crystal; symmetry; system; functional; remark; result; expt.
K2Na(O2)2; Ibam; -; r2SCAN; -; enthalpy of formation -1.1 eV per atom; -
Ba2Te3; P-1, No. 2; -; HSE06; -; calculated direct gap E_g^dir 1.45 eV; -
Mo3B2; P4/mbm; -; r2SCAN; -; enthalpy of formation -0.4 eV per atom; -
In2Si2O7; C2/m, No. 12; -; r2SCAN+rVV10; -; "mass per unit volume 5.05 g/cm³; decomposition energy (negative if stable) -27 meV atom⁻¹; atomization energy per atom 5.73 eV per atom"; density = 5112 kg/m³
Cu2Cr3SbS8; R-3m, No. 166; -; HISS; -; "HISS-predicted energy gap 0.47 eV; calculated excess of the smallest direct bandgap over the fundamental bandgap at the HISS level 0.00 eV"; -
TlPt2S3; P-3m1, No. 164; -; HSE06; -; calculated energy band gap 1.6 eV; -
CuMn2V3(PO4)6; P1, No. 1; (2-32) facet; r2SCAN; perhaps lowered by a distortion; E_surf 0.7 J/m2; -
ordered MgSe0.2S0.8; I4/mmm, No. 139; (112) facet; r2SCAN; -; E_surf 0.5 J/m2; -
GdFeAl4; P2_1/m, No. 11; -; r2SCAN; -; compression modulus 88 GPa; -
Zn2SnS4; I-42m, No. 121; -; AFQMC on the volume (with the RPA's size correction); -; "AFQMC bulk modulus 41.2 GPa; V_0 (AFQMC) 22.29 Å^3/atom; AFQMC volume correction -1.1 %"; -
Ag2O3; Fdd2, No. 43; -; HSE06; -; calculated direct gap E_g^dir 1.96 eV; -
Ba5SiO4Cl6; C2/c, No. 15; -; r2SCAN; -; net magnetization 0.0 μ_B/atom; -
Ti6PtSb; Pm-3, No. 200; -; r2SCAN; -; enthalpy of formation -0.6 eV per atom; -
L10 FeNi; -; -; r2SCAN; -; enthalpy of formation -0.1 eV per atom; -
TiPd; P4/nmm, No. 129; without spin polarization; r2SCAN; -; compression modulus 154 GPa; -
elpasolite-type Cs2AgInF6; -; -; r2SCAN+rVV10; -; compression modulus 53 GPa; -
SbSeBr; Pnma, No. 62; -; diffusion Monte Carlo on cohesion (with LDA's fixed nodes); -; DMC cohesive energy 2.672 eV per atom; -
TiPdSi; Pnma, No. 62; -; r2SCAN; -; V/N 15 Å^3/atom; -
Cr3S4-type Co3Se4; -; without spin polarization; r2SCAN+rVV10; -; calculated energy band gap 0.0 eV; -
C6O3N6; P63/m; (11-21) surface; r2SCAN+D4; -; E_surf 0.1 J/m2; -
ordered Rb0.5K0.5S; P-62m, No. 189; -; AFQMC on cohesion (with the RPA's size correction); -; "cohesive energy from auxiliary-field quantum Monte Carlo 3.04 eV per atom; ratio of the correlation contribution to the total cohesive energy 40 %"; -
YRh5; P6/mmm; compare: mixture; PBEsol; -; "volume calculated with the PBEsol functional 16.34 Å^3/atom; PBEsol formation enthalpy ΔH_f at 0 K -0.261 eV per atom"; volume = 16.38 Å³/atom (diffraction)
pyrochlore La2Ti2O7; Fd-3m, No. 227; (110) facet; r2SCAN; -; E_surf 1.4 J/m2; -
MgCdFe4O8; F-43m, No. 216; -; r2SCAN+U; -; enthalpy of formation -1.8 eV per atom; -
ordered ScIn0.5Al0.5; Fm-3m, No. 225; -; the RPA on the bulk modulus (on r2SCAN's orbitals); -; B_RPA 76.8 GPa; -
Ba3PdIn2; Pnma; (101) surface; r2SCAN; -; E_surf 0.4 J/m2; -
LiCoMnO4; Imma; -; r2SCAN; -; "mass per unit volume 4.76 g/cm³; decomposition energy (negative if stable) -36 meV atom⁻¹; atomization energy per atom 4.91 eV per atom"; -
NiTeO4; P2_1/c, No. 14; -; r2SCAN+U; -; calculated energy band gap 1.8 eV; -
Rb2GeS3; C2/m; -; HSE06, with r2SCAN's spin-orbit correction; -; calculated band gap E_g in the photovoltaic cell 3.39 eV; -
Ca2Cu2Si; C2/c, No. 15; (110) facet; r2SCAN; -; E_surf 0.8 J/m2; -
LaPd3S4; Pm-3n, No. 223; -; PBEsol+DMFT at 600 K with a fixed double counting, paramagnetic; -; "energy gap from paramagnetic DMFT 0.0 eV; DMFT mass renormalization 1.12; γ per formula unit (DMFT) 10.0 mJ/(mol K²); max. local √⟨m_z²⟩ (DMFT) 0.83 μB; DMFT long-time local moment along one axis in the paramagnetic state, maximum over sites 0.10 μB"; -
Ga2AlN3; Imm2, No. 44; -; the RPA on formation and cohesion (on r2SCAN's orbitals); -; "ΔE_f^RPA -0.95 eV per atom; E_coh (RPA) 4.78 eV per atom"; -